Simulation summary

Within HSE06, the (110) surface of Sr3BeN2O (P4/mmm) (13.2 Å film) is found to have a theoretical bandgap energy of 1.78 eV.
Within HSE06, orthorhombic Al3Au3La (Pmmn, #59) (remark: doubtful: it includes the strain energy of another functional's geometry) is found to have a heat of formation of -0.72 eV/atom.
orthorhombic Ni3WMo2P3 (Amm2, #38) was studied in MACE-MPA-0 (machine-learned potential), where its GH equals 101.9 GPa, its E_Hill equals 274.4 GPa, its frequency of the highest optical mode at Γ in the computed cell equals 362.1 cm⁻¹, its mixing energy relative to WNiP and MoNiP in the P-62m structure equals -1.270 meV atom⁻¹, its Poisson's ratio (Hill) equals 0.346 and its longitudinal wave speed cL in a polycrystal equals 6.630 km/s.
The Se(O) defect (3-fold site) in rhombohedral TiIn2ZnO6 (R3, #146) (site fraction 1/24) was studied in HSE06, where its theoretical largest spacing between adjacent energy levels near the Fermi level equals 3.010 eV and its theoretical E_LUMO − E_HOMO equals 3.010 eV.
Within MACE-MPA-0 (machine-learned potential), the As(O) defect (2-fold site) in orthorhombic Rh2HgPdO6 (Cmmm, #65) (site fraction 1/18) is found to have a substitution energy E_sub of 2.58 eV.
Within rVV10, monoclinic OsClBr3 (Cc, #9) is found to have a largest local spin magnetic moment μ_spin of 1.162 Bohr magnetons.
The (110) face of tetragonal CuAgScY (P4mm, #99) (slab thickness = 11.9 Å) was studied in PBEsol, where its E_surf equals 1.20 J/m².
Within HSE06, delafossite AlAgO2 (R-3m, #166) is found to have a theoretical largest spacing between adjacent energy levels near the Fermi level of 2.826 eV and a theoretical E_LUMO − E_HOMO of 2.826 eV. In experiments on it, the optical gap is 3.6 eV (powder, diffuse reflectance).
The (001) face of orthorhombic Al5Ru6P (Immm, #71) (slab thickness = 6.3 Å) was studied in PBEsol, where its DOS within ~0.2 eV of EF equals 0.971 states/eV per atom.
Within r2SCAN, a neutral Li interstitial in BaIrRhO6 (P312) (27-atom cell, from the pure elements) is found to have a formation energy of -2.62 eV.
A 2D sheet of monoclinic Mo2WS4Te2 (Cm, #8) (1-layer-thick film) was studied in rVV10, where its conduction band minimum below the vacuum level equals 4.00 eV.
Within MACE-MPA-0 (machine-learned potential), the (110) face of orthorhombic ordered Cd0.5Zn0.5S (Pmc2_1, #26) (slab thickness = 10.2 Å) is found to have an E_surf of 0.32 J/m².
The Zr(Zn) defect in monoclinic ZnCN2 (C2, #5) (site fraction 1/8) was studied in r2SCAN, where its a equals 10.20 Å, its unit cell dimension b equals 8.829 Å, its lattice constant c equals 5.413 Å, its average bond length at the dopant site (4 nearest neighbors) equals 2.185 Å and its per-atom volume change ΔV/V0 equals -1.533 %.
The Pd(Ni) defect in tetragonal GaNi2Si (P4/mmm, #123) (site fraction 1/16) was studied in PBEsol, where its substitution energy E_sub equals 0.24 eV.
Within PBEsol, a (010)-oriented film of AgW5 (around 14 Å thick, {100} surface in the parent cubic setting, substitutional Ta on the outermost W sites) is found to have an average nearest-neighbor distance of 2.703 Å, a vertical height h between the lowest and highest atoms of 12.34 Å and a distance from a substituted site to the nearest host atom in the film of 2.709 Å.
Within HSE06, the V(Fe)⁰ defect in orthorhombic Cr2FeO4 (Cmcm, #63) (supercell of 42 atoms) is found to have a theoretical largest spacing between adjacent energy levels near the Fermi level of 1.134 eV, a theoretical E_LUMO − E_HOMO of 0.973 eV, a net μ_spin per cell of 2 Bohr magnetons and a largest local spin magnetic moment μ_spin of 4.016 Bohr magnetons. Measurements on undoped Cr2FeO4 (Fddd) find a band gap of 2.5 eV (single crystal, 10 K, optical conductivity onset from reflectivity).
Ca2CdO3 (P-3m1) was studied in MACE-MPA-0 (machine-learned potential), where its heat of formation equals -2.47 eV/atom.
Within PBEsol, tetragonal AuNb2 (I4/mcm, #140) is found to have a mean atomic volume of 18.0 A^3/atom.
The Ga(Mg) defect in cubic TiMg6O8 (Fm-3m, #225) (site fraction 1/24) was studied in r2SCAN (remark: doubtful), where its substitution energy E_sub equals 4.01 eV.
The (100) face of tetragonal In3Ru (P4_2/mnm, #136) (slab thickness = 7.0 Å) was studied in r2SCAN+rVV10 (remark: doubtful: it includes the strain energy of another functional's geometry), where its E_surf equals 1.66 J/m².
Within HSE06, Au substituting for Sn in A15 Nb3Sn (Pm-3n) (1 in 8) is found to have a substitution energy E_sub of 0.92 eV.
Within PBEsol, orthorhombic Ga2Ca5N4 (Cmce, #64) is found to have a mean atomic volume of 17.1 A^3/atom.
Within MS1, zeta′-SnAu5 is found to have a DOS within ~0.4 eV of EF of 0.275 states/eV per atom.
Within r2SCAN+rVV10, a neutral F interstitial in LaNiO6At (P312) (27-atom cell) is found to have a net μ_spin per cell of 1 Bohr magnetons and a largest local spin magnetic moment μ_spin of 0.141 Bohr magnetons.
The Pb(Sn) defect (site 1 of 3) in orthorhombic Sn4AgIr3Ba2 (C222, #21) (site fraction 1/12) was studied in PBEsol, where its DOS within ~0.4 eV of EF equals 0.681 states/eV per atom.
Within PBEsol, the V(Sc)⁰ defect (site 1 of 2) in orthorhombic FeSc3C3 (Cmcm, #63) (supercell of 28 atoms) is found to have a mean outward relaxation of the nearest neighbours around the defect of 0.079 Å and a max. displacement of host atoms of 0.139 Å.
Within r2SCAN, the V(O)⁰ defect (site 6 of 8) in monoclinic Ti4La3CaO12 (Pm, #6) (pure-element reservoirs, 40-atom supercell) is found to have a formation energy of 6.50 eV.
Within r2SCAN, hexagonal GaPtSc (P-62m, #189) is found to have a heat of formation of -1.16 eV/atom.
The (110) face of tetragonal PdCo4Sc5 (P4/mmm, #123) (slab thickness = 4.3 Å) was studied in vdW-DF2, where its theoretical bandgap energy equals 0.00 eV.
Within PBEsol+SOC, the V(Ga)⁰ defect (site 1 of 4) in trigonal AlGa2PAs2 (P3m1, #156) (supercell of 48 atoms) is found to have a largest local spin magnetic moment μ_spin of 0.209 Bohr magnetons and a maximum absolute site-resolved orbital moment m_orb of 0.003 Bohr magnetons.
Zr substituting for Ti (14-fold site) in Ti3SiC (Cmcm) (1 in 18) was studied in HISS, where its DOS within ~0.4 eV of EF equals 0.420 states/eV per atom.
Within r2SCAN, the (110) surface of Hf3Cu (P4/mmm) (11.0 Å film) is found to have an E_surf of 1.91 J/m².